PET-MAD-S 1.6 (machine-learned potential) run on Sn4S7Se (R3m), -0.75% uniaxial strain parallel to [1-100] finished: atomic volume = 23.9 Å³ per atom
rev-vdW-DF2 run on SnZnO2 (P4/nmm), external pressure of 8 GPa finished: atomic volume = 15.4 Å³ per atom
MACE-MPA-0+D3(BJ) (machine-learned potential) run on GaInY2O6 (P-6m2) finished: lowest optical-branch frequency at the BZ center (negative for an imaginary mode) = 47.07 1/cm
MACE-MPA-0 (machine-learned potential) run on Nb2TaHfC4 (C2/m), -1% (001) biaxial strain finished: atomic volume = 11.4 Å³ per atom
PBEsol run on WTaSi4 (Cmmm), under uniaxial strain of -2.25% in the [001] direction, other dimensions fixed (remark: without LO-TO splitting) finished: ω_max(Γ) = 419 1/cm
PET-OMat-S (machine-learned potential) run on Ru4Pt (I4/mmm) finished: B_0 = 268 GPa
PBEsol run on calcium disilicide (Fm-3m) finished: atomic volume = 23.0 Å³ per atom [observed: CaSi2 (P-3m1): volume = 22.25 Å³/atom (diffraction)]
PET-OMAD-S (machine-learned potential) run on VWTa4C6 (P3m1) finished: B_0 = 311 GPa
LDA run on Sn3Si5 (Cm), using the Ge3Si5 cell parameters (remark: doubtful) finished: DOS near E_F (about ±0.2 eV) = 0.038 states/eV per atom
PBE run on InAgAu2 (Pmm2), +3.6% [001]/[100] shear strain finished: DOS near E_F (about ±0.2 eV) = 0.259 states/eV per atom, ⟨v_F⟩ = 11.47 10⁵ m/s
r²SCAN run on SnPb5Se6 (P2/m), +0.8% (010) biaxial strain finished: cell parameter a = 7.605 Å, lattice parameter b = 4.320 Å, cell parameter along the c axis = 10.76 Å, crystallographic density D_x = 7.652 g/cm^3, average nearest-neighbor distance = 3.072 Å, shortest Sn nearest-neighbour distance = 3.042 Å
MACE-MPA-0 (machine-learned potential) run on WSiC2 (P63mc), -3% uniaxial strain along [0001] finished: ΔE vs. the undeformed cell = 4.840 meV/atom, uniaxial stress σ (positive in tension) = -4.200 GPa
PET-OMAD-S (machine-learned potential) run on Al2GaY2N5 (R3m) finished: E_form = -1.12 eV atom⁻¹
PBE run on antifluorite potassium hexabromoplatinate finished: atomic volume = 32.8 Å³ per atom [observed: volume = 30.80 Å³/atom (diffraction)]
LDA run on titania (P3121), -1.5% uniaxial strain parallel to [0001] (remark: doubtful: it includes the strain energy of another functional's geometry) finished: ΔE vs. the undeformed cell = -0.752 meV/atom
WC run on Al2BiLaO6 (P4/mmm) finished: calculated band gap = 2.81 eV